Calculated properties

Calculations on LiCuS2 (space group Pnnm) with PBE+D3(BJ) yield a calculated band gap of 0.40 eV. With r2SCAN+D3(BJ), we obtain for ilmenite-type lithium metatantalate (space group R-3) a calculated band gap of 4.98 eV. As measured, LiTaO3 (R3c) has a band gap of 4.53 eV (powder, diffuse reflectance). Calculations on the (001) surface plane of monoclinic yttrium orthoniobate (YNbO4) (space group P2/c) (5.3 Å film) with PBE0@PBE yield a calculated band gap of 6.81 eV. Experimentally, YNbO4 (C2/c) has an optical gap of 4.4 eV (at an unstated temperature, from Tauc plots of transmittance, on a single crystal). Calculations on the (10-10) surface plane of wurtzite carborundum (8.0 Å film, hydrogen-capped) with HSE06@PBE yield a calculated band gap of 3.95 eV. Experimentally, bulk SiC (P63mc) has a band gap of 3.33 eV (optical). Calculations on NaTaO3 (space group R3c) with HSE06@PBE yield a calculated band gap of 4.59 eV. In experiments on NaTaO3 (Pnma), the band gap is 3.91 eV. With GGA-PBE, we obtain for monoclinic ordered Sn0.25Ge0.75C (space group Pm) a calculated band gap of 0.00 eV. Calculations on Rb2CdI2Cl2 (space group I4/mmm) with WC yield a calculated band gap of 2.33 eV. Calculations on a two-dimensional (2D) nanosheet of 1T-SnSSe (3 layers) with HSE06@PBE yield a calculated band gap of 1.27 eV. Measurements on SnSSe (alloy, P-3m1) find a band gap of 1.59 eV (nanostructure, diffuse reflectance). Calculations on the (001) surface plane of cubic nickel (Ni) (space group Fm-3m) (15.8 Å film) with DFT-LDA yield a calculated band gap of 0.00 eV. Measurements on bulk Ni (Fm-3m) find a band gap of 0 eV (a metal, no gap). Calculations on the (101) surface plane of tetragonal zirconium oxide (5.9 Å film) with HSE06@PBE yield a calculated band gap of 5.72 eV. When bulk ZrO2 (tetragonal, P42/nmc) is measured, the band gap is 5.8 eV. With r²SCAN, we obtain for a two-dimensional (2D) nanosheet of ordered InTe0.25Se0.5S0.25 a calculated band gap of 1.87 eV. Calculations on the (11-20) surface plane of trigonal ordered Mg0.5Cd0.5Te (space group P3m1) (4.6 Å film) with GGA-PBEsol yield a calculated band gap of 2.61 eV.